Computed values

At the PW91 level, Zn2Cd2S3Se (space group Cm) (remark: doubtful: it includes the strain energy of another functional's geometry) shows an E_mix (ref. Zn4S3Se and Cd4S3Se, both Cm) of 26.85 meV/atom.
According to GGA-PBEsol, InGaScAlO6 (space group Cm, no. 8) (remark: doubtful: the cell and its end members may not have kept one structure) has an E_mix (ref. InGaAl2O6 and InGaSc2O6, both Cm) of 39.99 meV/atom.
According to DFT-LDA, a freestanding sheet of ordered GeS0.5Se0.25Te0.25 (space group Cm, no. 8) (2 layers thick) has a calculated electronic band gap of 0.80 eV.
According to GGA-PBEsol, ordered Ta0.5Nb0.5C (space group C2/m, no. 12) has a density of states N(E) averaged over approximately EF ± 0.4 eV of 0.341 states/eV per atom, a Hill-averaged shear modulus GH of 223.9 GPa, a Young's modulus E in the Hill approximation of 548.5 GPa and a VRH Poisson's ratio of 0.225.
At the GGA-PBEsol level, the (11-20) surface of In2ScAlAs4 (space group P3m1) (6.3 Å film) shows a surface formation energy of 0.63 J m⁻².
At the GGA-PBEsol level, ordered PbTe0.5S0.5(110) (space group P4/mmm, no. 123) (thickness t = 12.6 Å) shows an average nearest-neighbour interatomic distance of 2.882 Å, a slab thickness between the outermost nuclei of 9.979 Å and a smallest interatomic separation of 2.684 Å.
According to r²SCAN, a thin (10-10)-oriented layer of zinc(II) selenide (thickness ≈ 10 Å, Te substituted for the outermost Se) has a calculated electronic band gap of 1.51 eV.
According to GGA-PBEsol, ZnGeFe4O8 (space group F-43m) has a V/N of 10.5 Å³/atom.
At the GGA-PBEsol level, the (100) surface of HfO2 (space group P42/nmc) (7.1 Å film) shows a valence band maximum below the vacuum level of 5.82 eV.
At the HSEsol level, the (001) surface of rock-salt SrS (space group Fm-3m) (14.8 Å film) shows a calculated electronic band gap of 3.24 eV. As measured, bulk SrS (Fm-3m) has a band gap of 4.1 eV.
According to GGA-PBEsol, NiAg2Cu2Al5 (space group Cm, no. 8) has an a of 12.13 Å, a b-axis length of 4.079 Å and a c-axis length of 7.181 Å.
At the GGA-PBEsol level, Ba2Mg4Pb3Sb (space group P-4m2, no. 115) shows a V/N of 29.6 Å³/atom.
At the GGA-PBEsol level, the (110) surface of TaW (space group Cmme) (6.6 Å film) shows a density of states N(E) averaged over approximately EF ± 0.2 eV of 1.148 states/eV per atom.
At the GGA-PBEsol level, In2Ga4P3As3 (space group Cm, no. 8) shows a V/N of 23.3 Å³/atom.
At the GGA-PBEsol level, a thin (100)-oriented layer of LaMnAs (with a thickness of about 8 Å, orientation given in the ordered crystal's own axes) shows a magnetization M of 0.53 μ_B/atom.
At the GGA-PBE level, TaVO5(010) (space group P2_1/m, no. 11) (thickness t = 3.7 Å) shows an average nearest-neighbour interatomic distance of 1.765 Å, a slab thickness between the outermost nuclei of 2.192 Å and a smallest interatomic separation of 1.624 Å.
According to PET-OMat-S (machine-learned potential), RuNi(11-20) (space group R-3m, no. 166) (thickness t = 9.2 Å) has a surface formation energy of 2.46 J m⁻².
According to GGA-PBE, Mo-site Fe in TaMo (space group Cmmm, no. 65) (dopant: Fe, 25%) has an a of 3.207 Å, a b-axis length of 4.627 Å, a c-axis length of 4.424 Å, an average nearest-neighbor distance at the 8-coordinate dopant site of 2.773 Å and a lattice volume change on a per-atom basis of -2.980 %.
At the GGA-PBEsol level, the (0001) surface of hcp Rh (space group P63/mmc) (15.2 Å film) shows an E_vac − EF of 5.35 eV. In the lab, Rh (phase not stated) shows a work function of 4.8 eV (value at 0 K, vacuum thermionic emission).
At the GGA-PBEsol level, Ga-site Sn (site 2 of 2) in ordered Ga0.75Al0.25P (space group Amm2, no. 38) (site fraction 1/12) (remark: doubtful: it includes the strain energy of another functional's geometry) shows a ΔE_sub of 1.61 eV.
At the GGA-PBEsol level, SnHfO4(100) (space group Cmmm, no. 65) (thickness t = 10.2 Å) shows a surface formation energy of 1.13 J m⁻².
According to GGA-PBE, BaSrRuO4 (space group I4mm, no. 107) has a V/N of 14.6 Å³/atom.
At the GGA-PBEsol level, Ru2PtAg (space group P3m1, no. 156) shows an E_f of 0.06 eV atom⁻¹.
According to HSE06@PBE, ZnO (space group F-43m) has a calculated widest band gap in the vicinity of the Fermi level of 2.350 eV and a calculated energy gap between occupied and unoccupied states of 2.350 eV. When it is measured, the band gap is 3.27 eV (zinc blende).